Calculated properties

Calculations on YZnNiGe2 (I-4m2) with SevenNet-0 (machine-learned potential) yield a mean atomic volume of 17 Å³ per atom.
With PBEsol, we obtain for orthorhombic LuTaGe4 (Amm2, #38) (remark: doubtful: it relaxed to a cell whose proportions differ from the given one's by over 8%) a mean atomic volume of 18 Å³ per atom.
Calculations on orthorhombic HfAl2Si (Cmcm, #63) with SCAN yield a mean atomic volume of 16 Å³ per atom.
Calculations on trigonal In6PAs5 (P3m1, #156) with r2SCAN+D3(BJ)-ATM yield a mean atomic volume of 28 Å³ per atom.
Calculations on rhombohedral MoSe2 (R-3m, #166) with rVV10 yield a mean atomic volume of 21 Å³ per atom.
Calculations on Hg2SSe (P-4m2) with HSE06 yield a mean atomic volume of 28 Å³ per atom.
With r2SCAN, we obtain for tetragonal Ag2CdGeS4 (I-4, #82) ((001) biaxial strain, ε = +1.5%) a mean atomic volume of 23 Å³ per atom.
Calculations on monoclinic ZnHg3SSeTe2 (Cm, #8) with PET-OMAD-S (machine-learned potential) yield a mean atomic volume of 29 Å³ per atom.
Calculations on V2MoCr (F-43m) (-1.5% biaxial strain in the (001) plane) with LDA yield a mean atomic volume of 12 Å³ per atom.
With r2SCAN, we obtain for rhombohedral Ga5P4As (R3m, #160) a mean atomic volume of 21 Å³ per atom.
With PBEsol, we obtain for tetragonal TiNiSi (P4/nmm, #129) a mean atomic volume of 13 Å³ per atom. Experiment gives TiNiSi (Pnma) a volume of 13.19 Å³/atom (diffraction).
With MACE-MPA-0 (machine-learned potential), we obtain for LuAgSSe (R-3m) a mean atomic volume of 23 Å³ per atom.
With HSE06, we obtain for L10 AuCu (P4/mmm, #123) a mean atomic volume of 15 Å³ per atom. Experimentally, it has a volume of 14.39 Å³/atom (diffraction).
Calculations on AuAsO2 (P21/m) (-1.6% biaxial strain in the (001) plane) with SevenNet-l3i5 (machine-learned potential) (remark: doubtful: it relaxed to a cell whose proportions differ from the given one's by over 8%) yield a mean atomic volume of 16 Å³ per atom.
Calculations on hexagonal MgScAu2Si2 (P-6m2, #187) with PBEsol yield a mean atomic volume of 17 Å³ per atom.
Calculations on SrMgLaIn (P4mm) with optB88-vdW yield a mean atomic volume of 33 Å³ per atom.
Calculations on rhombohedral CaY2SnO6 (R3, #146) with HSE06 yield a mean atomic volume of 14 Å³ per atom.
With rigid-ion Morse (force field), we obtain for Ruddlesden-Popper Ba2SnO4 (I4/mmm) (+0.5% uniaxial strain along [001]) a mean atomic volume of 16 Å³ per atom. As measured, unstrained Ba2SnO4 (I4/mmm) has a volume of 16.17 Å³/atom (diffraction).
With PBEsol, we obtain for orthorhombic MoW3 (Immm, #71) ((010) biaxial strain, ε = -1%) a mean atomic volume of 15 Å³ per atom.
With PET-MAD-S 1.6 (machine-learned potential), we obtain for monoclinic Cd3SSe2 (Cm, #8) a mean atomic volume of 28 Å³ per atom.
With r2SCAN, we obtain for monoclinic Mg2Pt (C2/c, #15) a mean atomic volume of 17 Å³ per atom.
With PBEsol, we obtain for Pt5CdP (P4/mmm) a mean atomic volume of 15 Å³ per atom.
Calculations on orthorhombic GeS2 (Pnnm, #58) with LDA yield a mean atomic volume of 20 Å³ per atom. Experiment gives GeS2 (I-42d) a volume of 22.88 Å³/atom (diffraction).
With PET-MAD-S 1.6 (machine-learned potential), we obtain for monoclinic FrAgF5 (C2/m, #12) ((010) biaxial strain, ε = -1%) a mean atomic volume of 18 Å³ per atom.
With SevenNet-l3i5 (machine-learned potential), we obtain for trigonal Al2BP3 (P3m1, #156) ((0001) biaxial strain, ε = -1%) a mean atomic volume of 17 Å³ per atom.
Calculations on orthorhombic InGa3As4 (Amm2, #38) with r2SCAN yield a mean atomic volume of 24 Å³ per atom.
With r2SCAN+D3(BJ), we obtain for monoclinic MoSSe (Cm, #8) a mean atomic volume of 19 Å³ per atom.
Calculations on Y3Ga2InN6 (C2/m) with PET-MAD-S 1.6 (machine-learned potential) yield a mean atomic volume of 13 Å³ per atom.
With HSE06, we obtain for trigonal MgYAu2Cd2 (P-3m1, #164) ((0001) biaxial strain, ε = +1.5%) a mean atomic volume of 22 Å³ per atom.
With r2SCAN+D3(BJ), we obtain for wurtz-kesterite Cu2ZnSiS4 ((100) biaxial strain, ε = +1.2%) a mean atomic volume of 18 Å³ per atom. In experiments on unstrained Cu2ZnSiS4 (Pmn21), the volume is 18.26 Å³/atom (296 K, diffraction).
Calculations on La2YLuO6 (P21/c) with MACE-MPA-0+D3(BJ) (machine-learned potential) yield a mean atomic volume of 15 Å³ per atom.
Calculations on tetragonal ZnO (P42/mnm, #136) (+0.8% axial strain in the [001] direction) with PET-OMAD-S (machine-learned potential) yield a mean atomic volume of 12 Å³ per atom. In the lab, unstrained ZnO (P63mc) shows a volume of 11.80 Å³/atom (diffraction).